First-principles data

| compound | symmetry | lab value | method | volume [Å³/atom] |
|---|---|---|---|---|
| Ni2Ir | Cmcm | - | r²SCAN | 11.9 |
| Ca3AlSi3 | C2/m | - | r²SCAN | 22.6 |
| Zr2Zn2Al | Cmmm | - | r²SCAN | 17.8 |
| Fe3CoB4 | Pm | - | r²SCAN | 8.0 |
| LiNb2O5 | Cmcm | - | r²SCAN | 12.5 |
| Dy3Ni6Si2 | Im-3m | - | r²SCAN | 15.0 |
| Hf2TiN3 | P-3m1 | - | r²SCAN | 10.9 |
| YMnC2 | Cmcm | - | r²SCAN | 12.1 |
| SbSiTe3 | R-3 | - | r²SCAN | 34.1 |
| CuCdGaS3 | C222_1 | - | r²SCAN | 20.7 |
| Co2Ru3Ga3 | R3m | - | r²SCAN | 13.1 |
| scheelite ZrGeO4 | - | volume = 10.41 Å³/atom (diffraction) | r²SCAN | 10.5 |